Computed values

BeCdHgTe$_3$ (Cm) by PET-OMAD-S+D3(BJ) (machine-learned potential) -> energy of formation -0.18 eV/atom
Mg$_2$HgZn$_5$S$_8$ (P3m1) by HSE06 (remark: without LO-TO splitting) -> top optical phonon 415 cm-1
GeBiO2I (I4mm) by r2SCAN -> mean electron mass 0.31 m_e
SrCu$_3$O$_4$ (Cmmm), uniaxially strained by -0.5% along [010] by r2SCAN -> lattice constant a 5.478 Å, lattice constant b 10.86 Å, lattice constant c 3.563 Å, density 5.361 g/cm³, mean distance to the nearest neighbour 2.011 Å, shortest distance from Sr to its first shell of neighbours 2.638 Å
MgCdSi$_2$Sb$_2$As$_2$ (C2) by AM05+SOC (remark: doubtful: it includes the strain energy of another functional's geometry) -> energy of formation -0.06 eV/atom
PdAu$_2$Zn$_2$ (R$\bar{3}$m) by PBEsol (remark: without LO-TO splitting) -> top optical phonon 186 cm-1
CuCdGaS$_3$ (Cm), +3% (001) biaxial strain, out-of-plane dimension fixed by r2SCAN -> lowest optical phonon at the zone centre (negative if imaginary) 62.03 cm⁻¹
RbNaLi$_2$Se$_2$ (P4mm) by LDA -> computed smallest direct gap 2.060 eV
SrCaZn$_2$Cl$_8$ (I$\bar{4}$) by SOGGA -> mean electron mass 0.40 m_e
SrZnInCd$_2$ (C2) by PET-OMat-S (machine-learned potential) -> volume 26.0 Å³/atom
SiS2 (C2221) by r²SCAN+D4 -> volume 23.5 Å³/atom; vs measured: SiS2 (I-42d): volume 21.34 Å³/atom (diffraction)
RbAuC$_2$ (P4/mmm), -4.5% axial strain along [001] at fixed cross-section by PBEsol -> lowest optical phonon at the zone centre (negative if imaginary) 32.52 cm⁻¹, mean electronic relative permittivity 4.779, long-wavelength refractive index (mean over directions) 2.186
W$_3$Pt$_6$Co$_2$Cu (Cmmm) by SevenNet-l3i5 (machine-learned potential) -> transverse speed of sound in a polycrystal 2.310 km/s, elastic Debye temperature 316.9 K
InAl$_2$Sn (Fm$\bar{3}$m), with the lattice vectors of InGa$_2$Sn by MS-PBEl (remark: doubtful) -> density of states within about 0.2 eV of the Fermi level 0.443 states/eV per atom, mean Fermi velocity 12.32 10⁵ m/s
KTlSeS (Ima2) by r²SCAN+D3(BJ) -> volume 27.0 Å³/atom
MgCdGe$_2$P$_4$ (I$\bar{4}$) by PBEsol -> energy of formation -0.19 eV/atom